{"compound": "ZrAgGe", "space_group": "I4/mmm", "method": "r2SCAN", "ΔHf [eV per atom]": -0.53}
{"compound": "V5InC2", "space_group": "Immm", "method": "BEEF-vdW", "density of states N(E) averaged over approximately EF ± 0.2 eV [states/eV per atom]": 0.633}
{"compound": "Ca5Au4Mg", "space_group": "P4/mmm", "method": "SevenNet-0 (machine-learned potential)", "remark": "without LO-TO splitting", "highest phonon wavenumber at q = 0 (without LO–TO splitting) [cm^-1]": 177}
{"compound": "Ba2OsN2", "space_group": "I4/mmm", "method": "PET-OMat-S (machine-learned potential)", "volume [Å3/atom]": 23.6}
{"compound": "ruthenium monoboride (RuB)", "space_group": "P-6m2", "system": "1.5 GPa", "method": "r2SCAN", "volume [Å3/atom]": 10.0}
{"compound": "Ag2CuAu3", "space_group": "P3m1", "system": "same cell size and shape as Ag2CuIn3", "method": "r2SCAN", "theoretical band gap [eV]": 0.00}
{"compound": "Ta2GaC", "space_group": "R-3m", "method": "PET-MAD-S 1.6 (machine-learned potential)", "volume [Å3/atom]": 14.2}
{"compound": "TiNbCo5Al", "space_group": "Pmm2", "method": "r2SCAN", "ΔHf [eV per atom]": -0.18}
{"compound": "CdBH5", "space_group": "C2/c", "system": "-1.5% biaxial strain in the (001) plane", "method": "r2SCAN", "volume [Å3/atom]": 9.8}
{"compound": "MgMoN2", "space_group": "R-3m", "method": "SevenNet-0 (machine-learned potential)", "bulk elastic modulus [GPa]": 320}
{"compound": "SmCo3B2", "space_group": "P6/mmm", "method": "PBEsol", "magnetic moment [μ_B/atom]": 0.80, "observed": "saturation moment per atom = 0.03 μB (powder, 4.2 K, magnetization in fields to 5 T)"}
{"compound": "Co3Si", "space_group": "P63/mmc", "system": "+2% uniaxial strain along [0001]", "method": "PET-OMAD-S (machine-learned potential)", "volume [Å3/atom]": 10.2}
{"compound": "FeCo5Ge2", "space_group": "I4/mmm", "method": "r2SCAN", "magnetic moment [μ_B/atom]": 1.38}
{"compound": "BaCuTeO6", "space_group": "P312", "method": "MS-PBEl", "density of states N(E) averaged over approximately EF ± 0.4 eV [states/eV per atom]": 0.447}
{"compound": "ordered Sn0.125Si0.875", "space_group": "P-4m2", "system": "same cell size and shape as GeSi7", "method": "PET-OMAD-S (machine-learned potential)", "shear modulus (VRH average) [GPa]": 39.41, "VRH-averaged elastic modulus E [GPa]": 104.9, "elastic modulus C11 [GPa]": 164.2, "elastic modulus C12 [GPa]": 63.16, "elastic modulus C13 [GPa]": 84.55, "elastic modulus C33 [GPa]": 136.5}
{"compound": "Sc6WO12", "space_group": "R-3", "system": "3 GPa", "method": "r2SCAN", "lattice parameter a [Å]": 9.217, "lattice parameter c [Å]": 8.711, "volumetric mass density [g/cm^3]": 5.018, "⟨dNN⟩ [Å]": 1.992, "shortest O–neighbor distance in the first coordination shell [Å]": 1.921, "longest O–X distance (X = first-shell neighbor) [Å]": 2.205, "observed": "Sc6WO12 (R-3) at ambient pressure: a = 9.21, c = 8.73 Å"}